## TlYbSSe (R3m, No. 160), neutral V_Tl defect, 28-atom supercell
DFT (PBEsol) results
density of electronic states g(E) within roughly 0.4 eV on either side of the Fermi level: 1.443 states/eV per atom

## Cu2LaSi2 (I4/mmm, No. 139), (100) slab, slab thickness = 8.2 Å
DFT (PBE) results
density of electronic states g(E) within roughly 0.2 eV on either side of the Fermi level: 0.496 states/eV per atom

## CrB-type zirconium monosilicide, (110) slab, slab thickness = 13.9 Å
DFT-LDA results
density of electronic states g(E) within roughly 0.2 eV on either side of the Fermi level: 0.616 states/eV per atom

## C40 vanadium disilicide (P6_422, No. 181), (0001) slab, slab thickness = 6.4 Å
DFT-LDA results
net spin moment: 0.10 μB/atom

## CoTiSi (Pnma, No. 62)
DFT-LDA results
enthalpy of formation: -0.86 eV/atom

## alpha-tungsten diphosphide
DFT (PBEsol) results
cell length a: 8.456 Å
b: 3.147 Å
lattice parameter c: 7.450 Å
crystallographic density Dx: 9.438 g/cc
average nearest-neighbor distance: 2.377 Å
interaxial angle β in the conventional cell: 119.2 degrees
measured: a = 8.49, b = 3.162, c = 7.456 Å (alpha, monoclinic OsGe2-type, single crystal, single-crystal X-ray diffraction, on the paper's own axes), density = 9.3 g/cm³ (α)

## SnGe3O8 (Cmmm, No. 65)
PBE0@PBE results
theoretical largest energy gap near the Fermi level: 3.331 eV
theoretical HOMO-LUMO energy gap ΔEHL: 3.331 eV

## Zn2MgCdS3Se (Cm, No. 8)
r²SCAN+rVV10 results
enthalpy of formation: -1.06 eV/atom

## MoWTe4 (Pm, No. 6)
DFT (PBE) results
remark: doubtful: it includes the strain energy of another functional's geometry
enthalpy of formation: -0.16 eV/atom

## GaAl2PAs2 (P3m1), (11-20) surface, 7.9 Å film
rev-vdW-DF2 results
conduction band minimum below the vacuum level: 4.34 eV

## Rb2CO3 (rubidium carbonate) (P6_3/mcm, No. 193), (10-11) slab, slab thickness = 4.1 Å
revPBE results
E_vac − E_VBM: 3.28 eV

## SeS2 (selenium disulfide) (C2, No. 5)
revPBE+D3(BJ) results
remark: doubtful
electron effective mass: 0.29 m₀